ScSeF (P4/nmm) by HISS+SOC → electron effective mass m* 0.43 m_0
GaAlSe3 (Pmm2), superlattice with a 1 + 1 repeat by PBEsol → average volume per atom 24.5 Å^3/atom
VIr2 (C2/m) by HSE06 → formation energy from the elements -0.48 eV per atom
AlCuNiZr (P-3m1) by HSE06 → N(E) within ~0.4 eV of EF 0.387 states/eV per atom
GaPd (Pm-3m) by r2SCAN → formation energy from the elements -0.57 eV per atom [observed: GaPd (P213): formation enthalpy = -0.7421 eV/atom (powder, direct synthesis calorimetry)]
Cu2InGaO4 (R-3m), 1 + 1 superlattice by HSE06 → electron effective mass m* 0.45 m_0
SnCr6Ge (P-3m1), superlattice with a 2 + 2 repeat by PET-OMat-S (machine-learned potential) → shear modulus (VRH average) 66.55 GPa, VRH-averaged elastic modulus E 176.2 GPa, Voigt-Reuss-Hill Poisson ratio ν_VRH 0.324, longitudinal acoustic velocity (polycrystalline average) 5.697 km/s, isotropic aggregate VS 2.907 km/s, Debye temperature from elastic wave velocities 409.6 K
ZnGePSb (Cc) by MACE-MPA-0 (machine-learned potential) → formation energy from the elements -0.09 eV per atom
Ca2HfTiSb4 (P21/m), 2 + 2 superlattice by PET-OMat-S (machine-learned potential) → average volume per atom 27.4 Å^3/atom
Ta2ZrN (P4/nmm) by r2SCAN → cell parameter a 3.325 Å, c-axis length 11.16 Å, theoretical density 12.57 g/cm^3, average nearest-neighbor distance ⟨dNN⟩ 2.308 Å, average Ta nearest-neighbor distance 2.455 Å
In2ZnGeAs4 (I-42m) by HSE06 → average volume per atom 25.5 Å^3/atom
NiPtCu6 (P4/nmm), 2 + 2 superlattice by PBEsol → N(E) within ~0.4 eV of EF 0.421 states/eV per atom
Sn2Ca4SrBa3Si2 (P1), superlattice with a 2 + 2 repeat by r2SCAN → average distance d_avg from Si to the 9 nearest atoms 3.402 Å
BaCaMg4Sb4 (Cmmm), 1 + 1 superlattice by r²SCAN+D3(BJ) → median energy of optical transitions 3.347 eV
AgNb (Cmme) by r2SCAN → theoretical density 9.492 g/cm^3, average nearest-neighbor distance ⟨dNN⟩ 2.790 Å, cell parameter a 3.485 Å, unit-cell edge length b 4.357 Å, c-axis length 9.253 Å, average distance d_avg from Nb to the 14 nearest atoms 3.028 Å
CuLiRu2Sc4 (P4/mmm), superlattice with a 1 + 1 repeat by r²SCAN+SOC → N(E) within ~0.4 eV of EF 0.570 states/eV per atom